DFT results

| formula | symmetry | functional | V/N [Å^3/atom] | experiment |
|---|---|---|---|---|
| AuIn2 | Fm-3m, #225 | LDA | 22.5 | volume 22.91 Å³/atom (diffraction) |
| Ruddlesden–Popper Ba3Zr2O7 | - | r2SCAN | 16.1 | - |